DFT results

K2NiF4-type Rb2MgF4 (space group I4/mmm, No. 139), +2% axial strain in the [100] direction by HSE06+BSE → binding energy E_b of the lowest-energy direct exciton 1.557 eV, lowest bright exciton energy 7.004 eV, index of refraction at 589 nm (excitons included) 1.501
TaV2W3C3 (space group P3m1, No. 156) by rSCAN → ΔH_f -0.36 eV atom⁻¹
4H-SiC by hybrid DFT (HSE06) → atomic volume 10.3 Å3/atom; vs experiment: SiC (R3m): volume = 10.36 Å³/atom (diffraction)
NbRu4Zn2Ge (space group P4/mmm, No. 123) by DFT (r2SCAN) → DOS near E_F (about ±0.2 eV) 0.752 states/eV per atom
InAl2N3 (space group P-3m1) by DFT (PBEsol) → atomic volume 9.7 Å3/atom
Rb3BrI2 (space group P-3m1, No. 164), constrained to the K3BrI2 lattice by DFT (PBEsol) → static ε_r 4.6
Mg3ZnO4 (space group P-43m, No. 215) by MS2 (remark: doubtful: it includes the strain energy of another functional's geometry) → ΔH_f -2.32 eV atom⁻¹
CdZnSi2SbP3 (space group P1, No. 1), at p = 8 GPa by DFT-LDA → lowest optical-branch frequency at the BZ center (negative for an imaginary mode) 51.61 cm^-1
CsIF6 (space group R-3) by SevenNet-0 (machine-learned potential) → atomic volume 20.5 Å3/atom
Nb4Pd (space group Fmmm, No. 69) by DFT (PBEsol) → a 3.364 Å, b-axis lattice constant 4.400 Å, unit-cell parameter c 22.76 Å, crystal density 9.427 g/cm^3, mean distance to the closest neighbouring atom 2.751 Å, average distance from Nb to its 14 nearest neighbors 2.997 Å
Nb3W5 (space group Im-3m, No. 229) by SCAN → atomic volume 16.3 Å3/atom
MgLaNi2Zn2 (space group P-3m1) by SevenNet-0 (machine-learned potential) → polycrystalline shear modulus in the Voigt-Reuss-Hill approximation 18.74 GPa, modulus of elasticity (Hill average) 51.82 GPa, C11 99.93 GPa, C12 57.97 GPa, C13 61.13 GPa, C33 103.6 GPa
Sn2AlTaO6 (space group R-3, No. 148) by DFT (PBEsol) → average electron effective mass 0.53 m₀
Ca2SrI6 (space group P-62m, No. 189) by WC → ΔH_f -1.76 eV atom⁻¹
Ni3Sn4 (space group C2/m, No. 12), [010], [100] shear strain component = +1.2% by PET-OMat-S (machine-learned potential) → strain energy E_s 0.341 meV/atom, tangential stress 0.498 GPa
half-Heusler ZrRuSb by PET-MAD-S 1.6 (machine-learned potential) → atomic volume 21.1 Å3/atom
LaMn2Sb2 (space group P-3m1) by MACE-MPA-0 (machine-learned potential) → atomic volume 26.3 Å3/atom
TiNbMoIr (space group F-43m, No. 216) by SevenNet-l3i5 (machine-learned potential) → ΔH_f -0.47 eV atom⁻¹
Mg3Sb2 (space group P-3m1), +0.5% uniaxial strain along [0001] by DFT (PBEsol) (remark: doubtful) → lattice thermal conductivity parallel to c (300 K) 1.932 W m-1 K-1; vs experiment: unstrained Mg3Sb2 (P-3m1): thermal conductivity = 2.08 W/(m K) (295 K)
Ag2GeS3 (space group Cc, No. 9), (010) in-plane biaxial strain of +1%, no out-of-plane cell relaxation by PET-OMAD-S (machine-learned potential) (remark: without LO-TO splitting) → top zone-centre optical mode 391 cm^-1
Ba4AuGa (space group P4/mmm, No. 123) by r2SCAN+SOC → computed band gap E_g 0.00 eV
Ag4CaBi2 (space group R-3m, No. 166) by r2SCAN+D3(BJ) → DOS near E_F (about ±0.2 eV) 0.165 states/eV per atom
Bi2OS2 (space group Ibam, No. 72) by mTASK → computed lowest direct band-gap energy E_dir 2.600 eV; vs experiment: Bi2OS2 (P4/nmm): optical gap = 0.99 eV (from a Tauc plot that assumes a direct transition, at an unstated temperature, by diffuse reflectance, on a powder)
Nb2HfC3 (space group Immm, No. 71), constrained to the Nb2TiC3 lattice by DFT (r2SCAN) → DOS near E_F (about ±0.2 eV) 0.276 states/eV per atom, Drude ħω_p (rms average over x, y and z) 6.413 eV, (ρλ)_avg over directions 9.774 10⁻¹⁶ Ω m²
Au3Ag (space group Pmm2, No. 25) by DFT (r2SCAN) → DOS near E_F (about ±0.2 eV) 0.298 states/eV per atom, mean Fermi velocity ⟨v_F⟩ 11.88 10⁵ m/s, Drude ħω_p (rms average over x, y and z) 8.423 eV, (ρλ)_avg over directions 9.289 10⁻¹⁶ Ω m²
ScZrV2P2 (space group I4mm, No. 107) by DFT (r2SCAN) → lowest optical-branch frequency at the BZ center (negative for an imaginary mode) 174.2 cm^-1
Tl2NiBr5 (space group I4mm, No. 107) by DFT (r2SCAN) → net magnetization 0.12 μB per atom
Mg3ZnCd (space group Imm2, No. 44), at p = 2 GPa by DFT (r2SCAN) → a 4.560 Å, b-axis lattice constant 7.826 Å, unit-cell parameter c 5.606 Å, crystal density 4.162 g/cm^3, mean distance to the closest neighbouring atom 2.702 Å, shortest Mg–X distance (X in the first shell) 2.674 Å
Ag5BrI4 (space group I4/mmm) by DFT (r2SCAN) → ΔH_f -0.42 eV atom⁻¹
ScInN2 (space group P2/m) by DD-r2SCANH → computed lowest direct band-gap energy E_dir 2.756 eV
Mo2Pt3Ni (space group P-6m2) by hybrid DFT (HSE06) → computed band gap E_g 0.00 eV
TiMoCu (space group P4/nmm), -0.75% biaxial strain in the (100) plane by DFT (PBEsol) → room-temperature resistivity 12.2 μΩ cm